monoclinic ordered Zn4Al0.5Ga0.5 (space group #12) / HSE (remark: doubtful: it relaxed to a cell whose proportions differ from the given one's by over 8%) / ΔE_f 0.03 eV per atom
Mg3HgSe4 (space group P-43m) / PBEsol+D3 / ΔE_f -0.95 eV per atom
rhombohedral silver thioarsenite (space group #161) / GGA-PBEsol / ΔE_f -0.09 eV per atom [experiment: formation enthalpy = -121.4 kJ/mol (powder, 298 K, EMF with solid electrolyte)]
orthorhombic HfSn2GeO8 (space group #71) / GGA-PBEsol / ΔE_f -2.19 eV per atom
rhombohedral ordered Sn0.6Si0.2Ge0.2 (space group #160) / r²SCAN / ΔE_f 0.10 eV per atom
ZrPt6Ag (space group P4/mmm) / r²SCAN / ΔE_f -0.59 eV per atom
hexagonal Ba2Ag3In6 (space group #189) / GGA-PBEsol / ΔE_f -0.31 eV per atom
Fe8Co (space group I4/mmm) / MS0 (remark: doubtful: it includes the strain energy of another functional's geometry) / ΔE_f -0.05 eV per atom
orthorhombic LaNi2Zn5 (space group #71) / r2SCAN+rVV10 / ΔE_f -0.28 eV per atom
Si2As2O (space group Cmc21) / TM (remark: doubtful: it includes the strain energy of another functional's geometry) / ΔE_f -0.69 eV per atom
monoclinic ordered Sc0.5Ga0.25Al0.25N (space group #12) / MACE-MPA-0 (machine-learned potential) / ΔE_f -1.26 eV per atom
tetragonal ScMn2Al5 (space group #139) / HSE (remark: doubtful: it includes the strain energy of another functional's geometry) / ΔE_f -0.30 eV per atom
triclinic ordered CaBiO2I0.25Br0.5Cl0.25 (space group #1) / r²SCAN / ΔE_f -2.15 eV per atom
hexagonal Zr6MnPb2 (space group #189) / r²SCAN / ΔE_f -0.22 eV per atom
rhombohedral Fe6MnCo2 (space group #148) / LDA (remark: doubtful: it includes the strain energy of another functional's geometry) / ΔE_f 0.08 eV per atom
Ge3SnPb4 (space group Cm) / r²SCAN / ΔE_f 0.20 eV per atom
orthorhombic zinc diarsenide (space group #33) / GGA-PBEsol / ΔE_f -0.10 eV per atom [experiment: ZnAs2 (P21/c): formation enthalpy = -73.61 kJ/mol, or -0.2543 eV/atom (emf of a molten-salt cell)]
rhombohedral Zn2In2S5 (space group #160) / PBEsol+D3 (remark: doubtful: it includes the strain energy of another functional's geometry) / ΔE_f -0.68 eV per atom
orthorhombic Sc4SbS2 (space group #63) / HSE / ΔE_f -1.56 eV per atom
monoclinic Zn6TeSe5 (space group #5) / SevenNet-l3i5 (machine-learned potential) / ΔE_f -0.50 eV per atom
In3GaAs4 (space group Pm-3m) / MS-B86bl / ΔE_f 0.00 eV per atom
rhombohedral ordered Mg0.4Cd0.6Te (space group #160) / r²SCAN / ΔE_f -0.76 eV per atom
orthorhombic Ti3TaW4 (space group #35) / OFR2 (remark: doubtful: it includes the strain energy of another functional's geometry) / ΔE_f 0.00 eV per atom
orthorhombic MgCu3O4 (space group #65) / LDA (remark: doubtful: it includes the strain energy of another functional's geometry) / ΔE_f -1.17 eV per atom